First-principles data

According to PET-OMat-S (machine-learned potential), ordered SnPbSe1.5Te0.5 [Pmmm] has a heat of formation of -0.5 eV atom⁻¹.
At the PBEsol level, Hf2VN3 [I4/mmm] shows a heat of formation of -1.7 eV atom⁻¹.
According to r2SCAN, Li2AuBi [F-43m] has a heat of formation of -0.5 eV atom⁻¹.
According to PBEsol, Ba2PdH6 [Cmce] has a heat of formation of -0.5 eV atom⁻¹.
At the SCAN level, ordered In0.75Ga0.25Sb [P-43m] shows a heat of formation of -0.2 eV atom⁻¹.
At the PBE level, NbVNi6 [C2/m] (remark: doubtful: it includes the strain energy of another functional's geometry) shows a heat of formation of -0.3 eV atom⁻¹.
At the PBE+D3 level, In2B4N5As [P3m1] (remark: doubtful: it includes the strain energy of another functional's geometry) shows a heat of formation of -0.2 eV atom⁻¹.
At the r2SCAN level, Ti3SiSe8 [C2/m] (remark: doubtful: it includes the strain energy of another functional's geometry) shows a heat of formation of -0.9 eV atom⁻¹.
According to PBEsol, CaSrF2I2 [R-3m] has a heat of formation of -2.7 eV atom⁻¹.
According to AM05, ZrO2 [C2/m] (remark: doubtful: it includes the strain energy of another functional's geometry) has a heat of formation of -3.3 eV atom⁻¹. In experiments on ZrO2 (α, monoclinic, P21/c), the formation enthalpy is -263.04 kcal/mol (single crystal, 298.15 K).
According to vdW-DF-cx, B11 TiCu has a heat of formation of -0.1 eV atom⁻¹. Measurements on it find a formation enthalpy of -19.2 kJ/mol (powder, high-temperature calorimetry).
According to PBE, cobalt monosilicide [Pnma] (remark: doubtful: it includes the strain energy of another functional's geometry) has a heat of formation of -0.5 eV atom⁻¹. Experimentally, CoSi (P213) has a formation enthalpy of -100 kJ/mol, or -0.52 eV/atom (298 K).
At the PBE level, Cs2TlFeF6 [Fm-3m] shows a heat of formation of -2.4 eV atom⁻¹.
At the PBEsol level, Li2InGaO4 [P2/m] shows a heat of formation of -1.9 eV atom⁻¹.
According to revPBE, Hf3SnO8 [P2/m] (remark: doubtful: it includes the strain energy of another functional's geometry) has a heat of formation of -2.9 eV atom⁻¹.
At the PBE level, Rh4Ni4Zn5C4 [Cmmm] shows a heat of formation of 0.2 eV atom⁻¹.
At the PBE+D3(BJ) level, CuPt-ordered Ga0.5Al0.5As shows a heat of formation of -0.4 eV atom⁻¹.
At the PW91 level, ordered Ga0.8Al0.2Sb [I-4] (remark: doubtful: it includes the strain energy of another functional's geometry) shows a heat of formation of -0.2 eV atom⁻¹.
At the SevenNet-l3i5 (machine-learned potential) level, TiSn3O6 [P4/mmm] shows a heat of formation of -1.7 eV atom⁻¹.
At the PBE level, NbNiSi4 [R-3m] (remark: doubtful: it includes the strain energy of another functional's geometry) shows a heat of formation of -0.2 eV atom⁻¹.
At the PET-OMat-S (machine-learned potential) level, MnCuB8 [C2/m] shows a heat of formation of 0.2 eV atom⁻¹.
At the PET-OMat-S (machine-learned potential) level, a sheet of P2Te2S shows a heat of formation of 0.1 eV atom⁻¹.
According to PET-OMat-S (machine-learned potential), ThV2H2 [P6/mmm] has a heat of formation of 0.0 eV atom⁻¹.
At the PBE+D3(BJ) level, ordered In0.25Ga0.5Al0.25Sb [Cm] (remark: doubtful: it includes the strain energy of another functional's geometry) shows a heat of formation of -0.1 eV atom⁻¹.